First-principles data

crystal & symmetry & case & method & computed direct gap E$_{g}$,dir [eV] & measured \\
\hline
wurtzite GaSb (11-20) surface & P6$_{3}$mc & 12.9 Å slab & HSE06@PBE & 1.432 & GaSb (P63mc): band gap = 0.84 eV (nanostructure, monochromated valence EELS onset) \\
GeSe$_{6}$Sn$_{2}$ & C2/m & free-standing 2D crystal, 2L & hybrid DFT (HSE06) & 0.874 & - \\
MgZnO2 & R-3m & (11-20) surface, 6.1 Å film & PBE0@PBE & 3.446 & MgZnO2 (alloy, P63mc): band gap = 4.5 eV (film) \\
ordered CdS$_{0.5}$Se$_{0.5}$ & Pmc2$_{1}$ & - & HSE06@PBE & 1.744 & - \\
B1 HNa & - & - & HSE06@PBE & 5.831 & - \\
ordered Hf$_{0.5}$Zr$_{0.5}$O$_{2}$ & Pc & - & HSE06@PBE & 6.257 & - \\
ordered Mg$_{0.5}$Zn$_{0.5}$Se (11-20) surface & R3m & 16.6 Å slab & DFT (PBE) & 1.933 & - \\
vacancy-ordered double perovskite Cs2SnCl6 & Fm-3m & (111) surface, 12.4 Å film & HSE06@PBE & 4.087 & bulk Cs2SnCl6 (vacancy-ordered double perovskite, Fm-3m): band gap = 3.9 eV \\
HfTiO4 & Pc & - & DFT (LDA) & 3.020 & - \\
rutile-type H$_{2}$Mg (001) surface & - & 6.0 Å slab & DFT (r2SCAN) & 4.709 & - \\
GeN$_{4}$Si$_{2}$ & P2$_{1}$/m & - & PBE+D3 & 3.707 & - \\
Ag$_{3}$PS$_{4}$ (100) surface & Pmn2$_{1}$ & 3.8 Å slab & DFT (r2SCAN) & 2.079 & bulk Ag3PS4 (Pmn21): band gap = 2.43 eV (powder, diffuse reflectance) \\
WS2 & P63/mmc & sheet, 1 layer & rVV10 & 1.787 & bulk WS2 (P63/mmc): smallest direct gap = 2.0 eV (300 K, A exciton transition energy, exciton binding not added) \\
ordered MgS$_{0.75}$Te$_{0.25}$ (11-20) surface & P3m1 & 10.4 Å slab & DFT (PBEsol) & 2.294 & - \\
Cd2SbPS6 & Cm & sheet, 2 layers & HSEsol & 2.321 & - \\
In$_{2}$O$_{6}$W (001) surface & P4$_{2}$/mnm & 14.5 Å slab & hybrid DFT (HSE06) & 2.655 & - \\
ZnSiO3 & C2/m & (100) surface, 14.9 Å film & DFT (PBE) & 1.444 & - \\
ordered CsCl$_{0.5}$Br$_{0.5}$ (10-10) surface & R-3m & 4.4 Å slab & HSE06@PBE & 4.430 & - \\
gamma-CsPbI3 & Pnma & (010) surface, 7.3 Å film & DFT (PBE) & 2.812 & - \\
InAl2As3 & P3m1 & (11-20) surface, 6.2 Å film & DFT (PBE) & 0.597 & - \\
O$_{6}$SnSr$_{2}$Ti & I4/m & - & DFT (PBE) & 2.829 & - \\
Al$_{4}$GeO$_{8}$ (001) surface & C2/m & 22.7 Å slab & PBE0@PBE & 4.681 & - \\
Bi$_{2}$O$_{3}$ & R-3c & - & DFT (PBEsol) & 2.461 & Bi2O3 (β, tetragonal, P-421c): band gap = 2.58 eV \\
zinc-blende CSn (110) surface & - & H-terminated 3.6 Å slab & DFT (PBE) & 3.289 & - \\
Mo2S3Se & Cm & sheet, 4 layers & HSE06@PBE & 1.074 & - \\
CsPbBr3 & I4/mcm & (100) surface, 4.2 Å film & DFT (LDA) & 1.856 & - \\
BaBiClO$_{2}$ (100) surface & Cmcm & 11.6 Å slab & hybrid DFT (HSE06) & 3.054 & bulk BaBiClO2 (Cmcm): band gap = 3.71 eV (powder, UV-vis diffuse reflectance) \\
SnGeS2 & Pmc21 & sheet, 2 layers & PBE0@PBE & 2.395 & - \\
CaF2 & Fm-3m & (111) surface, 12.7 Å film & HSE06@PBE & 8.888 & bulk CaF2 (Fm-3m): smallest direct gap = 12.1 eV (far-UV reflectance) \\
alpha-quartz GeO$_{2}$ (0001) surface & - & 7.5 Å slab & HSE06@PBE & 4.801 & bulk GeO2 (hexagonal, quartz type, P3121): band gap = 6.6 eV \\
LiGe2N3 & Cmc21 & - & HSE06+D3(BJ) & 4.418 & band gap = 3.9 eV (powder, diffuse reflectance) \\
HfS$_{4}$Sn & Imma & - & DFT (PBE) & 0.367 & - \\